Computed values

## Li3TaO4 (space group Pmn21), +0.5% uniaxial strain along [001]
hybrid DFT (HSE06) results
calculated band gap: 7.03 eV
experimental value: unstrained Li3TaO4 (alloy, Fm-3m): band gap = 4.65 eV

## PbRe₂ (space group I4/mmm)
DFT (PBEsol) results
calculated band gap: 0.00 eV

## SnGeC₁₄ (space group P4̄2m)
HSE06@PBE results
calculated band gap: 2.79 eV

## AlMo₄Se₈ (space group F4̄3m), initial space group Imm2
DFT (PBE) results
remark: doubtful: the cell's symmetry or starting geometry may have kept it from a lower structure
calculated band gap: 0.00 eV

## Mg2CrMoO8 (space group Amm2)
LDA+U results
calculated band gap: 2.79 eV

## HfSnGe2O8 (space group I-4), -1.6% uniaxial strain along [001]
mBJ results
calculated band gap: 4.11 eV

## MgZn2O3 (space group P3m1)
HSE06@PBE results
calculated band gap: 3.00 eV
experimental value: MgZn2O3 (alloy, P63mc): band gap = 3.99 eV (film, optical transmission)

## AgBP2S6, sheet
r2SCAN+rVV10 results
calculated band gap: 1.52 eV

## Bi₂AlSc (space group R3m)
DFT (PBEsol) results
calculated band gap: 0.28 eV

## Na₆AsPO₈ (space group P23), at 2.5 gigapascals
DFT (PBE) results
calculated band gap: 3.39 eV

## Ge₉Si (space group R3m)
DFT (PBEsol) results
remark: doubtful: the gap is so narrow that the bands may be crossed or inverted
calculated band gap: 0.13 eV

## chalcopyrite GaCuSe₂, +1% strain along the [110] axis, no transverse cell relaxation
HSEsol results
calculated band gap: 1.21 eV
experimental value: unstrained GaCuSe2 (chalcopyrite, I-42d): band gap = 1.68 eV